compound	space group	observed	functional	result
B2 HfRh	-	a = 3.227 Å (CsCl type, X-ray diffraction)	DFT (r2SCAN)	lattice constant a 3.254 Å
argyrodite (Ag8GeS6)	-	a = 15.149, b = 7.476, c = 10.589 Å (diffraction, on the paper's own axes)	PBE+D3	lattice constant a 15.028 Å; unit-cell edge length b 7.357 Å; unit cell dimension c 10.522 Å
mullite-type Bi2Fe4O9	-	a = 7.905, b = 8.428, c = 6.005 Å (diffraction, on the paper's own axes)	DFT (LDA)	lattice constant a 7.523 Å; unit-cell edge length b 8.178 Å; unit cell dimension c 5.762 Å
Sr3Cu2Sc2O5S2	I4/mmm	a = 4.07, c = 26.02 Å (powder X-ray diffraction)	optB88-vdW	lattice constant a 4.083 Å; unit cell dimension c 25.915 Å
Na3Si17	Fd-3m	a = 14.712 Å (clathrate-II, 300 K, synchrotron powder XRD)	optB86b-vdW	lattice constant a 14.756 Å
Nd2Zr2O7	Fd-3m	a = 10.678 Å (pyrochlore)	optB88-vdW	lattice constant a 10.736 Å
Cr2N	P-31m	a = 4.81 Å (hexagonal)	PBE+U	lattice constant a 5.148 Å; unit cell dimension c 4.789 Å
NaB3O5	P21/c	-	MS2	lattice constant a 8.988 Å; unit-cell edge length b 11.028 Å; unit cell dimension c 12.039 Å; unit-cell angle β 90.30 deg
Ba2ZnV2O8	P21/c	-	vdW-DF-cx	lattice constant a 7.867 Å; unit-cell edge length b 16.069 Å; unit cell dimension c 6.145 Å; unit-cell angle β 90.37 deg
post-perovskite CaPtO3	-	a = 3.126, b = 9.92, c = 7.351 Å (on the paper's own axes)	PBE+D3	lattice constant a 3.157 Å; unit-cell edge length b 9.875 Å; unit cell dimension c 7.366 Å
baryte (BaSO4)	-	a = 8.88 Å (oP24, on the paper's own axes)	r²SCAN+D3	lattice constant a 8.869 Å; unit-cell edge length b 5.420 Å; unit cell dimension c 7.141 Å
ScF3	Pm-3m	a = 4.01 Å (cubic, A-site-vacant perovskite)	DFT-PBEsol	lattice constant a 4.021 Å